Computed values

Al3InGaN5 in No. 160 by SevenNet-l3i5 (machine-learned potential) → volume 10 A^3/atom
MgLaScO4 in I4mm by DFT (LDA) → volume 12 A^3/atom
SnGe6Si in P3m1 by DFT-PBEsol → volume 24 A^3/atom
PtFe2O4 in No. 74 by PBE+U → volume 12 A^3/atom
Pb2ZrTiO6 in Pmm2 by DFT (LDA) → volume 13 A^3/atom
NaLiI6O16 in No. 81, under 10 GPa by DFT-r2SCAN → volume 12 A^3/atom
ordered Cd0.25Hg0.75Br2 in No. 111, -2% (001) biaxial strain by PET-OMAD-S+D3(BJ) (machine-learned potential) → volume 30 A^3/atom
ordered Mg0.2Zn0.8S in No. 160 by DFT-PBEsol → volume 20 A^3/atom
B2 MgAg in Pm-3m by DFT-PBEsol → volume 18 A^3/atom [expt.: volume 16.85 Å³/atom (diffraction)]
Gd3Ni6Si4P2 in Immm by PBE+U → volume 15 A^3/atom
wurtzite CdSe in No. 186, -0.75% (0001) biaxial strain by Stillinger-Weber (force field) → volume 27 A^3/atom [expt.: unstrained CdSe (P63mc): volume 28.05 Å³/atom (diffraction)]
alpha-Ge3N4, -0.5% (0001) biaxial strain by PET-OMat-S (machine-learned potential) → volume 13 A^3/atom
La3YO6 in No. 6, -1% (001) biaxial strain by DFT-PBEsol → volume 15 A^3/atom
TiSiO4 in No. 5 by MACE-MPA-0 (machine-learned potential) → volume 16 A^3/atom
wurtzite GaP by DFT-PBEsol → volume 20 A^3/atom [expt.: GaP (F-43m): volume 20.24 Å³/atom (diffraction)]
zinc-blende SiGe in F-43m by DFT-PBEsol → volume 22 A^3/atom
L12 Pt3In in Pm-3m by DFT-PBE → volume 17 A^3/atom [expt.: volume 15.86 Å³/atom (diffraction)]
WRu4Ir in No. 38 by PET-OMat-S (machine-learned potential) → volume 14 A^3/atom
KLaHf2O6 in No. 225, under 3 GPa by DFT-r2SCAN → volume 14 A^3/atom
CsRbAgBiCl6 in F-43m by DFT-PBEsol → volume 30 A^3/atom
ordered Sn0.125Ge0.875Te in No. 8 by optB88-vdW → volume 30 A^3/atom
BaPbTi2O6 in Fm-3m by PET-OMat-S (machine-learned potential) → volume 13 A^3/atom
Os in P63/mmc, at 2.5 GPa by LAK → volume 14 A^3/atom [expt.: Os (P63/mmc) at ambient pressure: volume 13.99 Å³/atom (diffraction)]
MoTi in Pm-3m by SCAN → volume 16 A^3/atom
La2Ni5Cu5 in No. 38, -3% (001) biaxial strain by DFT-PBE → volume 15 A^3/atom
LuTbCr4 in F-43m by SevenNet-0 (machine-learned potential) → volume 17 A^3/atom
YSc2N3 in No. 71, under 4 GPa by DFT-r2SCAN → volume 12 A^3/atom
Al2NP in P3m1, -1% biaxial strain in the (0001) plane by DFT-PBEsol → volume 15 A^3/atom
Ga6N5P in No. 8 by PET-OMat-S (machine-learned potential) → volume 13 A^3/atom
NiPS3 in C2/m, +3.6% uniaxial strain along [010] by PBE+D3(BJ) (remark: not the ground state) → volume 18 A^3/atom
Co in I4/mmm by PET-OMat-S (machine-learned potential) → volume 11 A^3/atom [expt.: Co (Fm-3m): volume 11.13 Å³/atom (diffraction)]
TaVN2 in No. 187, +2% (0001) biaxial strain by DFT-PBEsol → volume 10 A^3/atom